When ordered Ge0.25Si0.75O2 (C2/m) is calculated with hybrid DFT (HSE06), the theoretical smallest direct gap is 6.104 eV. When unstrained Li2W2O7 (P-1) is measured, the band gap is 4.03 eV (powder, UV-Vis diffuse reflectance). When Li2W2O7 (P-1) (-2% (001) biaxial strain) is calculated with DFT-PBEsol, the theoretical smallest direct gap is 3.618 eV. When KTlBr2 (P-3m1) is calculated with PBE0@PBE, the theoretical smallest direct gap is 4.738 eV. We ran DFT (r2SCAN) on ordered Sn0.5Ge0.5Te (C2/m) (+0.75% (100) biaxial strain) and found that its theoretical smallest direct gap is 0.327 eV. We ran DFT (r2SCAN) on hexagonal K3Bi (P6_3/mmc) and found that its theoretical smallest direct gap is 0.439 eV. In experiments on GaN (2H, P63mc), the band gap is 3.44 eV (direct). We ran PBEsol+D3(BJ) on rock-salt GaN (Fm-3m) and found that its theoretical smallest direct gap is 2.615 eV. Experiment gives AlN (P63mc) a band gap of 6.2 eV (adamantine, 300 K). We ran GW (G0W0 from LDA) on wurtzite AlN (P63mc) and found that its theoretical smallest direct gap is 5.694 eV. As measured, TiO2 (anatase, I41/amd) has a smallest direct gap of 3.98 eV (experiment quoted from earlier work). We ran PBEsol0 on fluorite TiO2 (Fm-3m) and found that its theoretical smallest direct gap is 4.062 eV. When an isolated sheet of MoSe2 is calculated with DFT (LDA), the theoretical smallest direct gap is 1.635 eV. When InP (P63mc) is measured, the band gap is 1.42 eV (nanostructure, 300 K, photoluminescence). When wurtzite InP (P63mc) (+2% biaxial strain in the (0001) plane) is calculated with rSCAN, the theoretical smallest direct gap is 0.925 eV. When ZrSSe (P3m1) is calculated with hybrid DFT (HSE06), the theoretical smallest direct gap is 2.003 eV. When SiO2 (P42/mnm) at ambient pressure is measured, the optical gap is 8.75 eV (single crystal, 290 K, optical absorption threshold). When ideal beta-cristobalite SiO2 (under 1.5 GPa pressure) is calculated with HSE06@PBE, the theoretical smallest direct gap is 7.178 eV. We ran HSE03 on an isolated sheet of PbO (uniaxial strain of -2.4% in the sheet plane, transverse to the shortest primitive vector) and found that its theoretical smallest direct gap is 3.607 eV. When wurtzite GeC (P63mc) (started as wurtzite) is calculated with optB88-vdW, the theoretical smallest direct gap is 2.640 eV. When a sheet of As4S3Se3 is calculated with PW91, the theoretical smallest direct gap is 1.143 eV. Experimentally, CsI (Pm-3m) has a band gap of 6.4 eV. We ran MS2 on B2 CsI and found that its theoretical smallest direct gap is 4.649 eV.